Within PBE0@PBE, MgO4Sn3 (I4mm, #107) is found to have a calculated direct gap Eg,dir of 3.210 eV.
A 2D slab of CuO2Sn (P4mm, #99) (3-layer slab) was studied in r²SCAN+D3(BJ), where its calculated bandgap equals 0.0 eV.
Within PBE+D3(BJ), ordered KMg0.5Zn0.5F3 (Fm-3m, #225) is found to have an average high-frequency dielectric constant of 2.185, a n_avg (long-wavelength limit, mean over directions) of 1.478 and a birefringence Δn (ne − no) of 0.000.
A (100) slab of ordered Ga0.5Al0.5N (Pmn21, #31) (9.4 Å thick film) was studied in PBE, where its calculated direct gap Eg,dir equals 2.457 eV.
ordered TaTe1.5S0.5 (P3m1, #156) was studied in LDA (remark: doubtful: it includes the strain energy of another functional's geometry), where its E_f equals -0.5 eV per atom.
Neutral As_Zn in β-As2BaZn2 (25-atom host supercell, chemical potentials taken from the elemental phases) was studied in PBEsol, where its energy of formation equals 2.0 eV.
BiSb3Te6 (Pm, #6) was studied in PBE+D3(BJ), where its cell volume per atom equals 32 Å3/atom.
A (110) slab of ordered Mg0.8Zn0.2O (C2/m, #12) (5.6 Å thick film) was studied in PBE, where its calculated direct gap Eg,dir equals 1.394 eV.
When O2Ti (P42/mnm) is measured, the volume is 10.39 Å³/atom (diffraction). Within Buckingham (force field), O2Ti (Pnma, #62) is found to have a cell volume per atom of 17 Å3/atom.
Within r2SCAN, Sc substituting for Zr in BeZrB (P-6m2) (1 in 8) is found to have an energy of substitution of 0.9 eV.
A (0001) film of CO2 (about 8 Å thick, with Se for the outermost O) was studied in PBEsol, where its valence band maximum below the vacuum level equals 5.0 eV.
Within PBE, NbAsI (Cm) is found to have an E_f of -0.2 eV per atom.